| compound | symmetry | case | measured | functional | remark | result |
|---|---|---|---|---|---|---|
| cubic Ba4Cu3SnO9 | Pm-3n | evaluated at temperature T = 300 K | - | r2SCAN meta-GGA | - | cubic forces at classical thermal displacements percent of harmonic 18; four phonon percent of heat carrying phonons scattering 5; tunnelling percent of conductivity 14 |
| tetragonal ordered CuIn0.5Al0.5Se2 | I-42m | n-type carriers | - | HSE06 with spin–orbit coupling | - | Seebeck coefficient at 300 K (doping 1e+18 per cm³) -242 μV/K; Seebeck coefficient at 300 K (doping 1e+19 per cm³) -88 μV/K; Seebeck coefficient at 300 K (doping 1e+20 per cm³) -26 μV/K |
| wadeite (K2ZrSi3O9) | - | n-type carriers | - | HSE06 with spin–orbit coupling | - | Seebeck coefficient at 900 K (doping 1e+18 per cm³) -610 μV/K; Seebeck coefficient at 900 K (doping 1e+19 per cm³) -414 μV/K; Seebeck coefficient at 900 K (doping 1e+20 per cm³) -234 μV/K; Seebeck coefficient at 900 K (doping 1e+21 per cm³) -122 μV/K |
| alpha-B | R-3m | holes | - | HSE06 with spin–orbit coupling | - | Seebeck coefficient at 600 K (doping 1e+18 per cm³) 480 μV/K; Seebeck coefficient at 600 K (doping 1e+19 per cm³) 285 μV/K; Seebeck coefficient at 600 K (doping 1e+20 per cm³) 119 μV/K |
| monoclinic Y4C7 | P2_1/c | evaluated at temperature T = 300 K | - | r2SCAN meta-GGA | - | frequency below which heat is carried (50%) 65 cm-1; frequency below which heat is carried (90%) 147 cm-1 |
| rhombohedral silver orthoborate (Ag3BO3) | R-3c | - | - | r2SCAN meta-GGA | - | rms displacement along one axis at 298 K (Ag) 0.146 Å; rms displacement along one axis at 298 K (B) 0.129 Å; rms displacement along one axis at 298 K (O) 0.158 Å |
| tetragonal ScNbSi2O8 | I-4m2 | n-type carriers | - | r2SCAN with spin–orbit coupling | - | Seebeck coefficient at 600 K (doping 1e+18 per cm³) -784 μV/K; Seebeck coefficient at 600 K (doping 1e+19 per cm³) -585 μV/K; Seebeck coefficient at 600 K (doping 1e+20 per cm³) -387 μV/K; Seebeck coefficient at 600 K (doping 1e+21 per cm³) -193 μV/K |
| tetragonal La2RhCuAs2O2 | P-4m2 | - | - | r2SCAN meta-GGA | - | vibrational free energy (50 K) 35 meV/atom; vibrational free energy (100 K) 31 meV/atom; vibrational free energy (200 K) 12 meV/atom; vibrational free energy (298 K) -18 meV/atom; vibrational free energy (600 K) -150 meV/atom; vibrational free energy (1000 K) -384 meV/atom |
| Y2PdCuGa4 | Amm2 | - | - | r2SCAN meta-GGA | - | resistivity at 300 K 30.0 μΩ cm |
| hexagonal Gd3WO6Cl3 | P6_3/m | - | - | r2SCAN meta-GGA | - | mean phonon frequency (Gd) 113 cm-1; mean phonon frequency (W) 203 cm-1; mean phonon frequency (O) 456 cm-1; mean phonon frequency (Cl) 188 cm-1 |
| tetragonal LaAgSb2 | P4/nmm | - | plasma energy = 5.01 eV (single crystal, in the basal plane, 295 K, reflectivity) | PBEsol with spin–orbit coupling | - | plasma energy (a) 4.8 eV; plasma energy (c) 1.5 eV |
| cubic zirconium oxysulfide (ZrOS) | P2_13 | - | - | r2SCAN meta-GGA | signs depend on the cell's orientation | piezoelectric strain coefficient (d14) -9.4 pC/N |